1. InSc2YN4 (Pmmm), +3% biaxial strain in the (100) plane, other dimensions held: PBEsol directionally averaged hole effective mass (harmonic mean) 0.564 m₀, elastic strain energy 29.18 meV atom⁻¹, ⟨σ∥⟩ (tension positive) 12.07 GPa
2. Mo3Fe5 (Im-3m): SevenNet-l3i5 (machine-learned potential) formation enthalpy 0.06 eV per atom
3. Al2GaScO6 (R3): GW (G0W0@PBE) theoretical direct band gap 6.779 eV
4. omeiite (OsAs2): RPBE bulk modulus B0 149 GPa
5. W3Nb (P2/m): r2SCAN+rVV10 density of states within about 0.2 eV of the Fermi energy 0.345 states/eV per atom, mean Fermi velocity ⟨vF⟩ 8.059 10⁵ m/s
6. Zn2LiNa3S4 (Imm2), +2.4% uniaxial strain along [100], other dimensions held: PBEsol (remark: doubtful) directionally averaged hole effective mass (harmonic mean) 0.577 m₀
7. bismuth selenide bromide (BiSeBr) (Pnma): r2SCAN+D3(BJ) theoretical direct band gap 1.997 eV; vs observed: BiSeBr (Pnma): smallest direct gap 1.54 eV (film, room-temperature photoluminescence peak)
8. ScInO3 (P3m1): LAK (remark: without LO-TO splitting) highest Γ-point phonon frequency 567 cm^-1
9. NbAl2SrO6 (R32): LDA density of states within about 0.2 eV of the Fermi energy 0.487 states/eV per atom
10. ordered Si0.5Sn0.5 (R3m): AM05 volume per atom 27.4 Å³ per atom
11. ordered In0.4Ga0.6Sb (R3m), +2% biaxial strain in the (0001) plane: SevenNet-l3i5 (machine-learned potential) elastic strain energy 5.194 meV atom⁻¹, ⟨σ∥⟩ (tension positive) 1.278 GPa
12. Mg3ZnO4 (P4/mmm): optB88-vdW polycrystalline transverse sound velocity 5.066 km s⁻¹, Debye temperature ΘD from the average sound velocity 780.2 K
13. HfAl2PbO6 (Imm2): HSE06@PBE theoretical direct band gap 4.870 eV
14. Eu3AlBi3 (Cmce): PBE+U formation enthalpy -0.70 eV per atom
15. In4Te5O (Cm): PBE+D3(BJ) (remark: doubtful) directionally averaged hole effective mass (harmonic mean) 0.831 m₀
16. Ge2As2O5 (P-3m1): r2SCAN (remark: doubtful) density of states within about 0.2 eV of the Fermi energy 0.050 states/eV per atom
17. cassiterite (tin(IV) oxide), +2.4% biaxial strain in the (001) plane: PBEsol εzz (z normal to the (001) plane) -1.529 %
18. V3HfBa4O12 (Cmmm): PBE+U net magnetization 0.15 μB per atom
19. WGeSi (I4mm), at 6 GPa: r2SCAN lattice parameter a 3.237 Å, lattice constant c 7.929 Å, D_calc 11.38 g cm⁻³, mean NN distance 2.605 Å, shortest center-to-vertex distance in the Ge coordination polyhedron 2.600 Å, longest Ge bond length in the first coordination shell 2.665 Å
20. Hf2MoNbN4 (P-6m2): PET-MAD-S 1.6 (machine-learned potential) formation enthalpy -1.36 eV per atom
21. InScY6N8 (R-3m): SevenNet-0+D3(BJ) (machine-learned potential) softest optical mode frequency at q = 0 (negative if unstable) 50.14 cm^-1
22. SnGe7Se5Te3 (Pm), +1.5% biaxial strain in the (001) plane: LDA theoretical direct band gap 0.599 eV
23. tungsten(IV) selenide (WSe2), nanosheet: rSCAN ionization energy 5.38 eV
24. LiZrSiAs (P4/nmm): PBEsol theoretical Eg 0.00 eV
25. GaInO3 (Cm), +3% biaxial strain in the (100) plane: MACE-MPA-0 (machine-learned potential) volume per atom 12.7 Å³ per atom; vs observed: unstrained GaInO3 (P63/mmc): volume 11.42 Å³/atom (diffraction)
26. In3PSb2 (I-4m2): MACE-MPA-0 (machine-learned potential) softest optical mode frequency at q = 0 (negative if unstable) 43.09 cm^-1
27. PtV3Si4 (Pm): PBEsol volume per atom 13.2 Å³ per atom
28. chalcopyrite cadmium tin diarsenide: PBEsol G_VRH 23.55 GPa, Hill-averaged Young's modulus 61.82 GPa, c11 75.89 GPa, c12 44.92 GPa, c13 44.59 GPa, c33 74.64 GPa; vs observed: Young's modulus 75 GPa
29. MoO2Br2, sheet, +0.5% biaxial strain in its plane: PBE ionization energy 6.99 eV
30. ZnMn2Se4 (Fd-3m), +2.4% biaxial strain in the (001) plane, other dimensions held: PBE net magnetization 1.14 μB per atom
31. TaCrTe4, nanosheet: PBE density of states within about 0.2 eV of the Fermi energy 0.329 states/eV per atom, electron spin polarization in an energy window around EF -33.09 %, maximum spin magnetic moment on a single atom 2.587 μ_B
32. rock-salt LiCl (Fm-3m), -1.6% uniaxial strain along [001]: PET-OMat-S (machine-learned potential) volume per atom 16.9 Å³ per atom; vs observed: unstrained LiCl (Fm-3m): volume 17.00 Å³/atom (diffraction)